Cs6Ho21Te34Cl (C2/m): theory against experiment

### Volume
| source | value | notes |
|---|---|---|
| experiment | 36.34 Å³/atom | 293 K, diffraction |
| r2SCAN+rVV10 | 36.17 Å³/atom | calculated |